With r²SCAN, we obtain for ordered FeSe$_{0.5}$Te$_{0.5}$ [P4mm] (remark: doubtful: it includes the strain energy of another functional's geometry) a formation energy from the elements of -0.12 eV/atom. Calculations on TiCoCuAl [P4mm] (+0.5% uniaxial strain along [100]) with PET-OMAD-S (machine-learned potential) yield an energy relative to the unstrained structure of 0.101 meV atom⁻¹ and a σ (uniaxial, tension positive) of 0.515 GPa. With r²SCAN, we obtain for Pb$_{4}$ZrGe$_{5}$ [I$\bar{4}$] a m$_{h}$* (harmonic average over directions) of 0.545 m₀. With PBE, we obtain for WVO4 [I-4m2] (started as F222) a volume per atom of 12.2 A^3/atom. Calculations on TiSi [Cmmm] (-3% uniaxial strain along [001], other dimensions held) with PBE yield a DOS within ~0.2 eV of E$_{F}$ of 0.536 states/eV per atom. Calculations on CuSe (copper monoselenide) [P4/nmm] with revPBE (remark: doubtful: it includes the strain energy of another functional's geometry) yield a formation energy from the elements of -0.01 eV/atom. Measurements on CuSe (P63/mmc) find a formation enthalpy of -39.5 kJ/mol (298 K). With PBEsol, we obtain for Zn$_{3}$CdMg$_{2}$O$_{6}$ [Cm] (biaxial ε$_{∥}$ = +1%, (001) plane) an electron effective mass of 0.18 m₀. Calculations on cubic LaAlO3 [Pm-3m] with PBE (remark: doubtful: it includes the strain energy of another functional's geometry) yield a structural energy difference relative to the Imma form of 5.75 meV atom⁻¹. With PBE, we obtain for Sn$_{3}$Si$_{4}$Ge$_{7}$ [R3m] (biaxial ε$_{∥}$ = +1%, (0001) plane) a volume per atom of 25.6 A^3/atom. Calculations on bcc tantalum metal (4 GPa) with EAM (force field) yield a volume per atom of 17.7 A^3/atom. As measured, Ta (Im-3m) at ambient pressure has a volume of 18.01 Å³/atom (diffraction). Calculations on PtMnSb [F$\bar{4}$3m] with SevenNet-l3i5 (machine-learned potential) yield a polycrystalline longitudinal sound velocity of 3.655 km/s, an aggregate shear-wave velocity V$_{S}$ of 1.442 km/s and a Debye characteristic temperature from elastic data of 178.7 K. Calculations on BaO (barium monoxide) [P4/nmm] (constrained to the PbO lattice) with LDA yield a m$_{h}$* (harmonic average over directions) of 1.471 m₀. With PBE, we obtain for NiPdPt$_{2}$Ge$_{4}$ [Pm] ([001] axis strained uniaxially by -1.5%) a volume per atom of 16.2 A^3/atom. With PET-OMat-S (machine-learned potential), we obtain for TiTaCo6 [P4/mmm] (+1.12% shear strain between [110] and [001]) an energy relative to the unstrained structure of 0.742 meV atom⁻¹ and a tangential stress of 1.792 GPa. Calculations on ordered BaZr$_{0.5}$Ti$_{0.5}$O$_{3}$ [Fm$\bar{3}$m] with SCAN yield an electron effective mass of 0.67 m₀. Calculations on ZnLi$_{6}$S$_{4}$ [P6$_{3}$mc] with PET-OMAD-S (machine-learned potential) (remark: without LO-TO splitting) yield a maximum zone-center phonon frequency (no LO-TO splitting) of 457 1/cm. With SCAN, we obtain for C14 HfFe2 [P63/mmc] a magnetic moment of 1.22 μB/atom. In the lab, HfFe2 (MgCu2 type, Fd-3m) shows a saturation moment per atom of 0.973 μB. With PBEsol, we obtain for Sn$_{3}$GeSi$_{8}$ [Cm] ([010] axis strained by +2%, remaining dimensions unchanged) a mean NN distance of 2.434 angstrom, a shortest Sn–neighbor distance in the first coordination shell of 2.556 angstrom and a longest Sn bond length in the first coordination shell of 2.629 angstrom. With r²SCAN, we obtain for Co$_{2}$PdFe [I4/mmm] (biaxial ε$_{∥}$ = -2.4%, (001) plane) a DOS within ~0.2 eV of E$_{F}$ of 0.761 states/eV per atom, a ⟨v$_{F}$⟩ of 3.828 10⁵ m/s, a spin polarization around the Fermi energy of -66.83 %, a maximum local spin moment of 3.027 μ_B, an energy relative to the unstrained structure of 10.49 meV atom⁻¹ and a mean biaxial stress (tension positive) of -5.805 GPa. With PW91, we obtain for Ta3Si3C5 [Cm] (+2% biaxial strain in the (001) plane) a DOS within ~0.4 eV of E$_{F}$ of 0.213 states/eV per atom. With PET-OMAD-S (machine-learned potential), we obtain for SrTiSi2 [Pmc21] (remark: without LO-TO splitting) a maximum zone-center phonon frequency (no LO-TO splitting) of 416 1/cm. Calculations on Hf2GeSiO8 [I-4] with PBEsol yield a formation energy from the elements of -3.00 eV/atom. Calculations on spinel VMg$_{2}$O$_{4}$ (collinear AFM, moments changing sign from one (001) plane to the next) with PBEsol+U (remark: doubtful: the average over energy may be far from the value at the Fermi level itself, and can even change the other way) yield a DOS within ~0.4 eV of E$_{F}$ of 0.376 states/eV per atom. With r2SCAN+rVV10, we obtain for CuNiMn$_{2}$ [R3m] (under +3.6% shear between [0001] and [11$\bar{2}$0]) a DOS within ~0.2 eV of E$_{F}$ of 1.188 states/eV per atom and a ⟨v$_{F}$⟩ of 2.475 10⁵ m/s.